Calculated properties

crystal; symmetry; case; functional; remark; result; experimental value
Hf₄Se₇Te; No. 156; (0001) plane strained biaxially by -3%; vdW-DF-cx; -; calculated band gap 0.0 eV; -
YAg; No. 63; -; optB88-vdW; -; average volume per atom 25 Å^3/atom; YAg (Pm-3m): volume = 23.70 Å³/atom (diffraction)
CsPbBr₃; No. 127; (001) plane strained biaxially by -1.2%; r²SCAN; -; "harmonic mean of the directional hole effective masses 0.251 m0; strain energy Es 1.497 meV atom⁻¹; mean in-plane stress σ∥ (positive = tensile) -0.456 GPa"; unstrained CsPbBr3 (Pnma): hole mass = 0.26 m_e (angle-resolved photoelectron spectroscopy)
Cd5Be3S7Te; Cm; -3% uniaxial strain along [010]; r2SCAN0; -; calculated band gap 3.1 eV; -
CrCdO₆I; No. 163; -; r²SCAN; -; E_form -1.3 eV/atom; -
Nb₂Ni; No. 69; -; PET-OMat-S (machine-learned potential); without LO-TO splitting; top zone-centre optical mode 220 cm^-1; -
Cd₂Pb₃S₃Se₂; No. 44; lattice fixed to that of Mg₂Pb₃S₃Se₂; GGA-PBEsol; -; "mean distance to the closest neighbouring atom 2.779 Å; average nearest-neighbor distance at the 6-coordinate Cd site 2.809 Å"; -
Zr₃GeP; No. 2; -; PET-OMAD-S (machine-learned potential); -; "shear sound speed (polycrystalline) 2.586 km/s; Debye temperature from elastic constants 320.1 K"; -
SeO₂; No. 26; (010) plane strained biaxially by -1%; DSH; -; "calculated minimum vertical band gap 6.865 eV; optical transition energy (median) 10.18 eV"; -
MgSc₂Te₄; No. 40; -; r²SCAN; -; E_form -1.1 eV/atom; -
Ag₂CdSiS₂Se₂; No. 5; (001) plane strained biaxially by +0.8%; HSE; -; longest center-to-vertex distance in the Cd coordination polyhedron 2.676 Å; -
Sb₃Se₄; No. 166; -3.6% [112̄0] uniaxial strain; TASK; -; DOS near EF (about ±0.2 eV) 0.215 states/eV per atom; -